Simulation summary

- Mn$_2$PCl in R$\bar{3}$m, No. 166: PET-OMat-S (machine-learned potential) (remark: doubtful: it relaxed to a cell whose proportions differ from the given one's by over 8%; without LO-TO splitting) highest zone-center phonon 352 cm-1
- Cd$_2$GaTaP$_4$ (cadmium gallium tantalum phosphide) in Pmm2, No. 25, cell parameters taken from Cd$_2$GaTaAs$_4$: PET-OMat-S (machine-learned potential) (remark: without LO-TO splitting) highest zone-center phonon 359 cm-1
- SrAs$_2$O$_6$ in P$\bar{3}$1m, No. 162, under 8 GPa pressure: PET-OMat-S (machine-learned potential) (remark: without LO-TO splitting) highest zone-center phonon 751 cm-1
- orthorhombic-II HfO$_2$, biaxial ε$_∥$ = -2%, (010) plane: GGA-PBE (remark: without LO-TO splitting) highest zone-center phonon 702 cm-1 [lab value: unstrained HfO2 (monoclinic, P21/c): highest zone-centre phonon = 774 cm⁻¹ (highest Raman-active mode, Raman spectroscopy)]
- LaSc$_2$LuO$_6$ (lanthanum scandium lutetium oxide) in R32, No. 155: SevenNet-0 (machine-learned potential) (remark: without LO-TO splitting) highest zone-center phonon 665 cm-1
- Ge3Si5 in P3m1, -0.5% biaxial strain in the (0001) plane: GFN1-xTB (tight binding) (remark: without LO-TO splitting) highest zone-center phonon 445 cm-1
- ordered Mg$_{0.25}$Zn$_{0.75}$Se in Pm$\bar{3}$m, No. 221: GGA-PBE (remark: without LO-TO splitting) highest zone-center phonon 225 cm-1
- PtPdSi (platinum palladium silicide) in P3m1, No. 156: MACE-MPA-0 (machine-learned potential) (remark: without LO-TO splitting) highest zone-center phonon 323 cm-1
- Cu2PdSn in Fm-3m: SevenNet-l3i5 (machine-learned potential) (remark: without LO-TO splitting) highest zone-center phonon 161 cm-1
- cubic K$_3$Sb in Fm$\bar{3}$m, No. 225: PET-MAD-S 1.6 (machine-learned potential) (remark: without LO-TO splitting) highest zone-center phonon 119 cm-1
- wurtzite GaN in P63mc, -1.2% uniaxial strain along [1-100]: GGA-PBEsol (remark: without LO-TO splitting) highest zone-center phonon 681 cm-1 [lab value: unstrained GaN (P63mc): highest zone-centre phonon = 692 cm⁻¹ (300 K, inelastic x-ray scattering)]
- 2H-WSe$_2$ in P6$_3$/mmc, No. 194, biaxial ε$_∥$ = -2%, (0001) plane: PET-OMat-S+D3(BJ) (machine-learned potential) (remark: without LO-TO splitting) highest zone-center phonon 309 cm-1 [lab value: unstrained WSe2 (P63/mmc): highest zone-centre phonon = 310 cm⁻¹ (resonant Raman scattering)]
- rock-salt BaSe in Fm-3m, at 1.5 GPa: LAK (remark: without LO-TO splitting) highest zone-center phonon 114 cm-1 [lab value: BaSe (Fm-3m) at ambient pressure: highest zone-centre phonon = 100 cm⁻¹ (infrared reflection TO mode)]
- Zn$_2$ZrTiO$_6$ (zinc zirconium titanium oxide) in R3, No. 146: rigid-ion Morse (force field) (remark: without LO-TO splitting) highest zone-center phonon 796 cm-1
- Sr2ZrTiO6 in P4/mmm: MACE-MPA-0 (machine-learned potential) (remark: without LO-TO splitting) highest zone-center phonon 783 cm-1
- intermetallic V$_2$WTa in Fm$\bar{3}$m, No. 225: vdW-DF (remark: without LO-TO splitting) highest zone-center phonon 258 cm-1
- cubic CoGe: r2SCAN meta-GGA (remark: without LO-TO splitting) highest zone-center phonon 299 cm-1
- Cu$_2$InGaO$_4$ (copper indium gallium oxide) in P$\bar{3}$m1, No. 164, biaxial ε$_∥$ = -2.4%, (0001) plane: MACE-MPA-0 (machine-learned potential) (remark: without LO-TO splitting) highest zone-center phonon 662 cm-1
- K$_2$GaBO$_4$ in F$\bar{4}$3m, No. 216, under 2.5 GPa pressure: GGA-PBEsol (remark: without LO-TO splitting) highest zone-center phonon 1051 cm-1
- Li$_2$InSb (lithium indium antimonide) in P4/mmm, No. 123: PET-OMat-S (machine-learned potential) (remark: without LO-TO splitting) highest zone-center phonon 279 cm-1
- ordered Sn$_{0.5}$Si$_{0.5}$O$_2$ in F$\bar{4}$3m, No. 216: MACE-MPA-0+D3(BJ) (machine-learned potential) (remark: without LO-TO splitting) highest zone-center phonon 1045 cm-1
- InAlO$_3$ (indium aluminum oxide) in R32, No. 155: GGA-PBE (remark: without LO-TO splitting) highest zone-center phonon 649 cm-1
- HfSiC$_2$ in P6$_3$mc, No. 186: GGA-PBEsol (remark: without LO-TO splitting) highest zone-center phonon 839 cm-1
- ScGaSb2 in P3m1, on the lattice of AlGaSb2: PET-OMAD-S (machine-learned potential) (remark: without LO-TO splitting) highest zone-center phonon 263 cm-1